crystal	space group	system	functional	remark	result	observed
HfSiC₂	P3m1, No. 156	-	PBE	doubtful: it includes the strain energy of another functional's geometry	enthalpy of formation -0.12 eV atom⁻¹	-
2H-stannic sulfide	-	-	PBE+D3(BJ)	without LO-TO splitting	highest optical phonon frequency at Γ 333 cm^-1	highest zone-centre phonon 339 cm⁻¹ (single crystal, room-temperature far-infrared reflectivity)
ceria (ceric oxide)	Fm3̄m, No. 225	under biaxial strain of +1% in the (111) plane	LAK	-	energy difference ΔE with respect to the unstrained lattice 1.397 meV per atom; average in-plane normal stress (+ tensile, − compressive) 1.960 GPa	-
Sr₂TiSnO₆	P4/m, No. 83	-	PBE	-	electron effective mass m* 0.44 m_e	-